Simulation summary

compound	space group	case	functional	remark	mean atomic volume [A^3/atom]	expt.
Cu6Al5	C2/c	-	PET-OMAD-S (machine-learned potential)	-	14.2	-
lithiophilite (MnLiPO4)	-	-	PET-OMat-S (machine-learned potential)	not the ground state	11.2	volume = 10.81 Å³/atom (diffraction)
Cd3SeTe2	P3m1	at 3 GPa	bond-order (force field)	-	29.6	-
cubic WTa	Pm-3m, #221	-	PET-OMat-S (machine-learned potential)	-	17.1	-